Simulation summary

tetragonal Al₄MoTi (I4̄m2, No. 119) by PBEsol -> mean density of states in a window of roughly ±0.4 eV centred on EF 0.642 states/eV per atom
Pd3Ag (Pm-3m), (111) surface, 11.3 Å film by HSE06 -> workfunction 5.08 eV
cubic NiRuY₂(110) surface (Fm3̄m, No. 225), 9.5 Å thick film by optB86b-vdW (remark: doubtful: it includes the strain energy of another functional's geometry) -> γ_surf 1.58 J m-2
IrZn2Ge (P63/mmc), (0001) surface, 16.4 Å film by PBEsol -> γ_surf 1.23 J m-2
hexagonal Zr₅BSn₃ (P6₃/mcm, No. 193), neutral Zr vacancy (V_Zr) (17-fold site), supercell size: 36 atoms, reference: pure elements by PBEsol -> formation enthalpy 4.58 eV
trigonal Pd₂₅Ge₉ (P3̄, No. 147), substitutional Pt on the Pd site (Pt_Pd) (next to 3 Ge and 9 Pd), sublattice concentration 1/25 by PBEsol -> mean density of states in a window of roughly ±0.4 eV centred on EF 0.443 states/eV per atom
monoclinic Hf₃S₂Se₃Te (Cm, No. 8), two-dimensional structure, N = 2 layers by rVV10 -> cleavage energy 0.37 J m-2
triclinic CuWO4 (P-1) by PBE0 (remark: not the ground state) -> calculated energy gap between occupied and unoccupied states 3.698 eV, highest spin moment of any atom 0.784 μ_B [measured: ordered moment 0.67 μB (triclinic cuproscheelite, for Cu)]
tetragonal Au₈V(001) surface (I4/mmm, No. 139), 6.0 Å thick film by PBEsol (remark: not the ground state) -> workfunction 5.12 eV
tetragonal IrMgGe(001) surface (P4/nmm, No. 129), 12.3 Å thick film by LDA (remark: doubtful: it includes the strain energy of another functional's geometry) -> γ_surf 0.96 J m-2
Y3Zr2N4 (P-3m1), neutral N vacancy (site 1 of 2), 36-atom cell, from the pure elements by r2SCAN+SOC -> formation enthalpy 4.33 eV
monoclinic Ga₂In₅P₅As₂ (Cm, No. 8), substitutional Zn on the In site (Zn_In) (site 1 of 5), sublattice concentration 1/15 by r2SCAN -> a-axis length 7.112 Å, unit cell dimension b 4.108 Å, lattice parameter c 23.66 Å, ⟨dNN⟩ (dopant site, 4-fold coordination) 2.400 Å, ΔV_atom/V_atom -1.313 %
Ca2Pt3PdSi4 (C222) by r2SCAN -> a-axis length 5.939 Å, unit cell dimension b 5.940 Å, lattice parameter c 9.852 Å
trigonal TaZr₂SiC₄ (P3m1, No. 156) by r2SCAN+rVV10 -> average volume per atom 14.2 Å^3/atom
Y2Pd6B (Fm-3m), Co substituting for Pd, 1 in 24 by PBEsol -> ΔE_sub 0.89 eV
monoclinic ordered Cs₀.₈₇₅Na₀.₁₂₅Te (Cm, No. 8) by sX-LDA -> calculated band-gap energy 1.31 eV